CoIrZn<sub>2</sub> (I4/mmm)
functional: DFT (r2SCAN)
atomic volume: 13.1 Å³/atom

K3CoH6 (Fm-3m)
functional: DFT (r2SCAN)
magnetization M: 0.00 μB/atom

Cu<sub>8</sub>O<sub>11</sub> (Fdd2), double counting: following, bands: pbesol, kelvin: 600
functional: PBEsol+DMFT at 600 K
magnetic-ion character at the poorer band edge in DMFT, set to 0 if gapless or if a wide band determines the gap: 0.00 %

NbSnTiV (P4/nmm)
functional: DFT (r2SCAN)
atomic volume: 17.3 Å³/atom

MgSe (P4/nmm)
functional: r2SCAN+rVV10
atomic volume: 23.8 Å³/atom

N<sub>16</sub>Zr<sub>15</sub> (Im-3m)
functional: DFT (r2SCAN)
D<sub>calc</sub>: 6.92 g/cc
energy above the convex hull of competing phases: 18 meV/atom
atomization energy per atom: 7.13 eV atom⁻¹
DOS at E<sub>F</sub>: 0.31 per eV per atom

GeS<sub>2</sub> (P3<sub>1</sub>21)
functional: DFT (r2SCAN)
formation energy: -0.30 eV atom⁻¹
experiment: GeS2 (P21/c): formation enthalpy = -125 kJ/mol (at 298 K, by fluorine bomb calorimetry)

ORuTi<sub>2</sub> (P4/nmm)
functional: DFT (r2SCAN)
formation energy: -1.72 eV atom⁻¹

ZnGa2S4 (P-42m)
functional: DFT (PBEsol)
formation energy: -0.74 eV atom⁻¹

O<sub>3</sub>W (P31c), (10-10) slab
functional: r2SCAN+rVV10
surface energy per unit area: 0.73 J m⁻²

MoSn<sub>2</sub>Te<sub>5</sub> (P-1)
functional: r2SCAN+rVV10
D<sub>calc</sub>: 6.39 g/cc
energy above the convex hull of competing phases: 156 meV/atom
atomization energy per atom: 3.29 eV atom⁻¹
DOS at E<sub>F</sub>: 0.10 per eV per atom

Co<sub>2</sub>N<sub>3</sub>ScSr<sub>2</sub> (P2/m)
functional: DFT (r2SCAN)
magnetization M: 0.00 μB/atom

NRb (P-1)
functional: DFT (r2SCAN)
formation energy: -0.14 eV atom⁻¹

MgTaO (Cm)
functional: DFT (r2SCAN)
formation energy: -1.93 eV atom⁻¹

Sr4TaP (P-3m1)
functional: DFT (r2SCAN)
D<sub>calc</sub>: 3.56 g/cc
energy above the convex hull of competing phases: 71 meV/atom
atomization energy per atom: 3.55 eV atom⁻¹
DOS at E<sub>F</sub>: 0.50 per eV per atom

YAl3Se6 (C2/c)
functional: r2SCAN+rVV10
magnetization M: 0.00 μB/atom